First-principles data

tetragonal Co4Ni4Pd (space group I4/mmm); r²SCAN; incompressibility 215 GPa
rhombohedral LiTcN2 (space group R3m); r²SCAN; incompressibility 190 GPa
monoclinic La5Ta2O12 (space group C2/m); r²SCAN; incompressibility 142 GPa
rhombohedral Rb2HgP (space group R-3m); r²SCAN+rVV10; incompressibility 18 GPa
rhombohedral FeRh3Bi12 (space group R-3); r²SCAN+rVV10; incompressibility 73 GPa
monoclinic Si2O3S (space group P2_1); r²SCAN+rVV10; incompressibility 27 GPa
pyrochlore Cd2Ru2O7; r²SCAN; incompressibility 181 GPa
orthorhombic Li2HgSnSe4 (space group Pmn2_1); r²SCAN+rVV10; incompressibility 35 GPa
orthorhombic Fe3GaO6 (space group Pna2_1); r²SCAN+U; incompressibility 189 GPa
orthorhombic Co2MnO5(OH) (space group Pmn2_1); r²SCAN; incompressibility 225 GPa
CrNbO4 (space group I41md); r²SCAN+U; incompressibility 224 GPa [lab value: CrNbO4 (alloy, P42/mnm): bulk modulus 180 GPa]
monoclinic Sc2Fe2CoRu (space group C2/m); r²SCAN; incompressibility 140 GPa
monoclinic Ga2IrO6 (space group C2); r²SCAN; incompressibility 200 GPa
tetragonal NiIr (space group P4/mmm); r²SCAN; incompressibility 283 GPa
tetragonal LiCa2RhH5 (space group P4/mmm); r²SCAN; incompressibility 61 GPa
tetragonal Hf9Zr5Ge2O32 (space group P-42m); r²SCAN; incompressibility 214 GPa